Pt2FePd5 [I4/mmm] by TPSS (remark: doubtful: it includes the strain energy of another functional's geometry) → alloy formation enthalpy from the Pm-3m parent compounds PtPd₃ and PtFe₃ -46.04 meV per atom
ordered Si₀.₅Sn₀.₅ [C2/c, No. 15] by HSE06 hybrid DFT → atomic volume 26.7 Å³/atom
Ti₃Mn₂Fe intermetallic [P4/mmm, No. 123], -1.5% (001) biaxial strain by GGA-PBEsol → D(E) averaged from about 0.2 eV below to about 0.2 eV above E_F 0.871 states/eV per atom, maximum spin magnetic moment on a single atom 0.000 μB, energy relative to the unstrained structure 7.002 meV per atom, average of the two in-plane principal stresses (tension taken as positive) -5.690 GPa
sodium barium arsenide (NaBaAs) [P4/nmm, No. 129] by r2SCAN meta-GGA → atomic volume 30.3 Å³/atom
YAuSi [P-62m] by PET-OMat-S (machine-learned potential) → E_f -0.79 eV/atom
Ag₂ZnSiS₂Te₂ [Fmm2, No. 42] by MACE-MPA-0 (machine-learned potential) → G_Hill 11.64 GPa, isotropic Young's modulus in the Voigt–Reuss–Hill (VRH) scheme 32.13 GPa, maximum zone-centre phonon frequency ω_max of the modelled cell 403.1 cm⁻¹, Poisson's ratio ν_H in the Hill approximation 0.380, aggregate compressional wave velocity V_P 3.452 km s⁻¹, polycrystalline shear wave velocity 1.520 km s⁻¹
MgScAuPt intermetallic [P4mm, No. 99], constrained to the MgScIrPt lattice by rSCAN → calculated energy gap 0.00 eV
WSSe [R3m, No. 160], +1.5% (0001) biaxial strain by B3LYP → calculated energy gap 1.69 eV [expt.: WSSe (R3m): optical gap 1.77 eV (film, 1 layer, 295 K, micro-photoluminescence peak)]
calcium wolframate (CaWO₄) [I4₁/a, No. 88], uniaxial strain ∥ [001]: -3% by GGA-PBEsol → atomic volume 12.6 Å³/atom [expt.: unstrained CaWO4 (I41/a): volume 13.03 Å³/atom (diffraction)]
gallium antimonide (Ga₂Sb) [P6₃/mmc, No. 194], uniaxial strain ∥ [0001]: -1.2% by PET-OMAD-S (machine-learned potential) → atomic volume 21.3 Å³/atom
Pt₃Pd intermetallic [I4/mmm, No. 139], +1.5% (001) biaxial strain by AM05 → atomic volume 14.9 Å³/atom
indium bismuth antimonide (In₄Bi₃Sb) [P-43m, No. 215] by GGA-PBEsol → G_Hill 15.26 GPa, isotropic Young's modulus in the Voigt–Reuss–Hill (VRH) scheme 40.27 GPa, maximum zone-centre phonon frequency ω_max of the modelled cell 158.3 cm⁻¹, alloy formation enthalpy from the F-43m parent compounds InSb and InBi 3.440 meV per atom, Poisson's ratio ν_H in the Hill approximation 0.320, aggregate compressional wave velocity V_P 2.918 km s⁻¹
Hf₄GeC₂S [P-6m2, No. 187] by r2SCAN meta-GGA → E_f -1.21 eV/atom
Hf₂V₂CN₂ [Imm2, No. 44] by PET-OMat-S (machine-learned potential) → bulk elastic modulus 215 GPa
bismuth oxytelluride (Bi₂O₂Te) [I4/mmm, No. 139], +0.8% (110) biaxial strain by HSE06 hybrid DFT → atomic volume 20.3 Å³/atom
KScC2O6 [R-3] by GGA-PBEsol → E_f -2.19 eV/atom
Zr₄CdAg intermetallic [P4/mmm, No. 123] by GGA-PBEsol → lowest zone-center optical phonon frequency (negative if imaginary) 62.11 cm⁻¹, 300 K lattice-scattering resistivity in the basal plane 48.40 uOhm cm, phonon contribution to the c-axis resistivity at 300 K 46.66 uOhm cm, total EPC strength λ 0.656, mean free path l_e of conduction electrons at 300 K 4.046 nm
barium palladium gold phosphide (Ba₂PdAuP₂) [P-6m2, No. 187], at a pressure of 6 GPa by MS-PBEl (remark: doubtful: the average over energy may be far from the value at the Fermi level itself, and can even change the other way) → D(E) averaged from about 0.2 eV below to about 0.2 eV above E_F 0.184 states/eV per atom
yttrium copper sulfide (YCuS₂) [P2/m, No. 10] by M05 → calculated minimum direct band gap 3.367 eV
L12 MnPt₃ [Pm-3m, No. 221], -1% (111) biaxial strain by PBEsol+SOC → net spin moment 1.04 μ_B/atom [expt.: unstrained MnPt3 (Pm-3m): saturation moment per atom 1.01 μB]
vanadium(IV) telluride (VTe₂) [P-3m1, No. 164] by HISS → net spin moment 0.50 μ_B/atom
ordered TiSi₀.₅Ge₁.₅ [C2, No. 5] by LDA (VWN) → D(E) averaged from about 0.2 eV below to about 0.2 eV above E_F 0.374 states/eV per atom
PtLiZn intermetallic [I4mm, No. 107] by HISS → D(E) averaged from about 0.2 eV below to about 0.2 eV above E_F 0.182 states/eV per atom, mean magnitude of the group velocity on the Fermi surface 10.37 10⁵ m/s
Al₃P₂As [P3m1, No. 156] by GGA-PBEsol → zero-frequency electronic refractive index (directional average) 2.951, birefringence (n_e − n_o) -0.003